Computed values

Compound & Symmetry & Case & Functional & Remark & Result & measured \\
\hline
hexagonal Li$_2$O$_2$ & No. 194 & - & HSE06 hybrid DFT & - & heat of formation -1.43 eV atom⁻¹ & formation enthalpy = -632.62 kJ/mol (hexagonal, 298 K) \\
Ti4Co7Ge & P-3m1 & - & r2SCAN meta-GGA & - & heat of formation -0.29 eV atom⁻¹ & - \\
BaCu$_2$O$_4$ & No. 62 & - & r²SCAN+rVV10 & - & net magnetization 0.00 Bohr magnetons per atom & - \\
LiBiMg$_7$Sn$_3$O$_{16}$ & No. 3 & (001) slab, on: anion & r2SCAN meta-GGA & - & E$_{ads}$(H) on an anion -1.93 eV & - \\
AuTh$_2$Nb$_3$O$_{12}$ & No. 15 & - & r2SCAN meta-GGA & - & net magnetization 0.00 Bohr magnetons per atom & - \\
Li11Ti5O16 & P-1 & - & r2SCAN meta-GGA & - & atomic volume 8.8 Å3/atom & - \\
SrLaAlO$_4$ & No. 107 & - & r²SCAN, without spin-orbit coupling, over all directions & - & electron effective mass m* 0.70 mₑ & - \\
Dy15Mg2I16Cl31 & P1 & - & optB86b-vdW & - & atomic volume 33.6 Å3/atom & - \\
ordered Mg$_{0.25}$Zn$_{0.75}$O & No. 31 & - & HSE06 hybrid DFT & - & computed energy band gap 3.19 eV & Mg0.25Zn0.75O (alloy, wurtzite, P63mc): band gap = 3.8 eV (film, 300 K, optical absorption) \\
Mo2SeS3 & P3m1 & - & vdW-DF3-opt2 & - & atomic volume 18.4 Å3/atom & - \\
ordered Hf$_{0.5}$Zr$_{0.5}$O$_2$ & No. 4 & - & r2SCAN meta-GGA & - & degree of elongation of the equilibrium particle shape 1.01 & - \\
Nd$_4$C$_3$O$_4$ & No. 10 & - & HSE06 hybrid DFT & 4f levels left out & computed lowest direct bandgap 2.04 eV & - \\